Computed values

| crystal | symmetry | functional | volume [Å³/atom] | observed |
|---|---|---|---|---|
| potassium oxalate (K2C2O4) | Cmmm, No. 65 | r2SCAN | 14.5 | K2C2O4 (Pbam): volume = 14.35 Å³/atom (diffraction) |
| NaLiTe | F-43m, No. 216 | r2SCAN+rVV10 | 27.6 | NaLiTe (Pnma): volume = 25.07 Å³/atom (diffraction) |
| Y2In5Ge | Pmmm, No. 47 | r2SCAN | 23.8 | - |
| Rb2Hg3Se4 | Cm, No. 8 | r2SCAN+rVV10 | 29.8 | - |
| LaPdPt2Au2 | Cmmm, No. 65 | r2SCAN | 19.5 | - |
| ZrTi2S6 | C2/m, No. 12 | r2SCAN | 21.5 | - |
| Cd2SnBr6 | P-31m, No. 162 | r2SCAN | 31.3 | - |
| Fe2Al | I4/mmm, No. 139 | r2SCAN | 12.4 | - |
| La5ThIn2 | P4/mmm, No. 123 | r2SCAN | 32.3 | - |
| Au5Cd8O2 | I4/mmm | r2SCAN | 17.7 | - |
| SrZnPF | P4/nmm, No. 129 | HSE06 | 18.4 | volume = 18.31 Å³/atom (diffraction) |
| RaOs2B2 | I4/mmm | r2SCAN+rVV10 | 18.9 | - |
| demicheleite-(Cl) (bismuth sulfochloride) | - | r2SCAN+rVV10 | 26.4 | volume = 25.79 Å³/atom (diffraction) |
| MgTa2O6 | P42/mnm | r2SCAN | 11.4 | volume = 11.38 Å³/atom (diffraction) |
| LaTi2O5F | P1, No. 1 | PBEsol | 13.2 | - |
| NbBeGa2 | I4/mmm | r2SCAN | 14.2 | - |
| strontium zinc oxide (SrZnO2) | P4/mmm, No. 123 | HSE06 | 13.8 | SrZnO2 (Pnma): volume = 13.90 Å³/atom (diffraction) |
| ordered Rb0.5Li0.5I | Pna2_1, No. 33 | r2SCAN | 41.6 | - |
| Y2Sc2Ge2C | I4/mmm | r2SCAN | 20.8 | - |
| KNa2BN2 | I4/mmm | HSE06 | 15.3 | - |
| antimony trifluoride (SbF3) | R3m, No. 160 | r2SCAN+rVV10 | 15.8 | SbF3 (Ama2): volume = 16.76 Å³/atom (diffraction) |
| LaReCN2 | P4/mmm, No. 123 | r2SCAN | 12.7 | - |
| rutile ruthenium dioxide | - | PBEsol | 10.3 | volume = 10.46 Å³/atom (diffraction) |
| K2LiAsF6 | Fm-3m, No. 225 | r2SCAN | 13.7 | - |
| cesium stannate (Cs2SnO3) | Cmcm, No. 63 | r2SCAN+rVV10 | 20.9 | - |
| Rb2ZnTiO4 | C2221 | r2SCAN | 17.6 | - |
| Ba3RhN3 | P63/m | r2SCAN+rVV10 | 22.2 | - |
| Ti4MoC5 | R-3m, No. 166 | r2SCAN | 10.2 | - |
| hexagonal FeInO3 | - | r2SCAN+U | 11.8 | volume = 11.67 Å³/atom (296 K, diffraction) |
| CsNb2CSe2 | P4/mmm, No. 123 | r2SCAN+rVV10 | 23.1 | - |
| TlBa2Nb3O10 | P4/mmm, No. 123 | r2SCAN | 15.3 | - |
| LiPt2Al | Fm-3m, No. 225 | r2SCAN | 13.3 | - |